First-principles data

Calculations on rhombohedral ordered Hf₀.₅Zr₀.₅O₂ (R-3m) (at 1.5 GPa) with DFT-PBEsol yield a calculated smallest direct gap of 3.639 eV.
With rVV10, we obtain for rhombohedral LaBiO₃ (lanthanum bismuth oxide) (R3c) a calculated smallest direct gap of 3.257 eV.
Calculations on tetragonal GaAl₂As₃ (gallium aluminum arsenide) (I-4m2) with GW (G0W0 from PBE) yield a calculated smallest direct gap of 2.099 eV.
With rev-vdW-DF2, we obtain for Ge2As2Te5 (P-3m1) (-0.5% uniaxial strain along [11-20]) a calculated smallest direct gap of 0.362 eV.
Calculations on monoclinic MgZnSi₂N₄ (Pc) with DFT-r2SCAN yield a calculated smallest direct gap of 4.389 eV.
With HSE06@PBE, we obtain for orthorhombic Na₂TeO₃ (Pma2) a calculated smallest direct gap of 4.415 eV.
With HSE06@PBE, we obtain for θ-Al₂O₃ (+3% shear strain between [010] and [100]) a calculated smallest direct gap of 6.955 eV. In the lab, unstrained Al2O3 (R-3c) shows a band gap of 9.57 eV (at an unstated temperature, by vacuum ultraviolet spectroscopy).
With AM05, we obtain for HfSiO4 (P-6m2) (-4.5% biaxial strain in the (0001) plane) a calculated smallest direct gap of 4.596 eV.